When cubic Zr4IrRh3As4 [P-43m, cubic] is calculated with MN15-L, the theoretical minimum vertical band gap is 1.225 eV. We ran HSE06+D3(BJ) on monoclinic BiAs7S12 [Pm, monoclinic] (biaxially strained by +1.6% in the (010) plane) and found that its theoretical minimum vertical band gap is 1.711 eV. When triclinic C9H8BrNS [P-1, triclinic] (at a pressure of 0.5 GPa) is calculated with rVV10 (remark: doubtful: the cells may differ in a second way, such as a distortion that only some of them made, so their differences needn't come from the stated change), the theoretical minimum vertical band gap is 1.811 eV. When monoclinic Ba2La2O5 [P21/c, monoclinic] (biaxially strained by +1.5% in the (001) plane) is calculated with HSE06, the theoretical minimum vertical band gap is 5.290 eV. We ran HSE06 on rhombohedral ZnGaAsS [R3m, rhombohedral] and found that its theoretical minimum vertical band gap is 1.835 eV. We ran r²SCAN+D3(BJ)-ATM on Ba2Si3O8 [P21] (+1.5% biaxial strain in the (001) plane, other dimensions held) and found that its theoretical minimum vertical band gap is 5.138 eV. We ran r²SCAN on SiSn [I-4] (-0.8% biaxial strain in the (001) plane) and found that its theoretical minimum vertical band gap is 1.163 eV. When trigonal Rb3ClBr2 [P-3m1, trigonal] is calculated with SOGGA11-X, the theoretical minimum vertical band gap is 6.775 eV. When trigonal MoCl6 [P-31m, trigonal] (at a pressure of 1 GPa) is calculated with RS-DDH, the theoretical minimum vertical band gap is 2.026 eV. When Cs2InCl5 [P4/mmm] (-1% uniaxial strain along [100]) is calculated with HSE06, the theoretical minimum vertical band gap is 4.388 eV, the ΔE vs. the undeformed cell is 0.196 meV atom⁻¹ and the uniaxial normal stress (compression negative) is -0.174 GPa. We ran LDA on tetragonal BaSr2Bi2O6 [I4/mmm, tetragonal] and found that its theoretical minimum vertical band gap is 1.200 eV. Measurements on HgBrI (alloy, Cmc21) at ambient pressure find a band gap of 2.7 eV (approximate absorption edge from UV-vis diffuse reflectance). When orthorhombic HgBrI [Cmc21, orthorhombic] (at a pressure of 1 GPa) is calculated with HSE06+D3, the theoretical minimum vertical band gap is 3.074 eV and the median photon energy hν for optical transitions is 6.639 eV. As measured, BaCuTeF (P4/nmm) has a band gap of 2.3 eV. When BaCuTeF [P4/nmm] is calculated with r²SCAN+D3(BJ), the theoretical minimum vertical band gap is 1.205 eV. When trigonal CdZn7O8 [P3m1, trigonal] is calculated with r²SCAN, the theoretical minimum vertical band gap is 0.558 eV. We ran GFN1-xTB (tight binding) on Zr2NiS4 [Cm] (-3% uniaxial strain along [010]) (remark: doubtful: it relaxed to a cell whose proportions differ from the given one's by over 8%) and found that its theoretical minimum vertical band gap is 0.299 eV. We ran r²SCAN on hexagonal ScI3 (scandium iodide) [P63/m, hexagonal] and found that its theoretical minimum vertical band gap is 2.075 eV. When rhombohedral SrSnZr2O6 [R3, rhombohedral] (at a pressure of 8 GPa) is calculated with HSE06, the theoretical minimum vertical band gap is 3.955 eV. We ran HSE06 on orthorhombic In2Al2PAs3 [Cmm2, orthorhombic] (biaxially strained by -3% in the (001) plane) and found that its theoretical minimum vertical band gap is 1.691 eV, its ΔE vs. the undeformed cell is 15.46 meV atom⁻¹ and its average in-plane stress (tensile positive) is -3.425 GPa. When normal spinel magnesium aluminate (+1.5% uniaxial strain parallel to [111]) is calculated with HSE06, the theoretical minimum vertical band gap is 7.065 eV, the median photon energy hν for optical transitions is 15.00 eV, the ΔE vs. the undeformed cell is 2.327 meV atom⁻¹ and the uniaxial normal stress (compression negative) is 5.532 GPa. We ran LC-ωPBE on bcc sulfur hexafluoride and found that its theoretical minimum vertical band gap is 15.29 eV. When monoclinic Pb4Cd2TeSSe4 [C2, monoclinic] (biaxially strained by -0.8% in the (100) plane) is calculated with HSE06, the theoretical minimum vertical band gap is 1.057 eV. When unstrained SnSe2 (CdI2 type, P-3m1) is measured, the smallest direct gap is 1.62 eV (single crystal, 300 K, forbidden direct transitions, optical absorption edge). When CdI2-type tin diselenide (biaxially strained by +0.75% in the (10-10) plane) is calculated with rev-vdW-DF2, the theoretical minimum vertical band gap is 0.688 eV. We ran HSE06 on trigonal In2Al4Sb3As3 [P3m1, trigonal] and found that its theoretical minimum vertical band gap is 0.330 eV. We ran GW (G0W0 from PBE) on WMoSSe3 [P21/m] (at 1 GPa) and found that its theoretical minimum vertical band gap is 1.592 eV. When trigonal W2Mo2SeTe7 [P3m1, trigonal] (+1% uniaxial strain parallel to [1-100]) is calculated with LDA, the theoretical minimum vertical band gap is 0.487 eV. When monoclinic SnGe2Si3N8 [Pm, monoclinic] is calculated with r²SCAN, the theoretical minimum vertical band gap is 3.060 eV. When triclinic C14H4Cl6N4 [P-1, triclinic] is calculated with optPBE-vdW, the theoretical minimum vertical band gap is 1.952 eV. When wolframite InTaO4 [P2/c] (+2.25% shear strain between [100] and [010]) is calculated with r²SCAN, the theoretical minimum vertical band gap is 4.414 eV. When Ba4Ca2SnGeTe8 [C2/m] (+1.5% shear strain between [001] and [010]) is calculated with HSE06, the theoretical minimum vertical band gap is 2.176 eV. When BeZn2Se2Te [P3m1] (+1.5% biaxial strain in the (10-10) plane) is calculated with TM, the theoretical minimum vertical band gap is 0.740 eV. When cubic NaPbCoH6 [F-43m, cubic] is calculated with HSE06, the theoretical minimum vertical band gap is 3.025 eV. We ran PBE0 on C16H10ZnN4O2 [P-1] (at 6 GPa) and found that its theoretical minimum vertical band gap is 3.841 eV.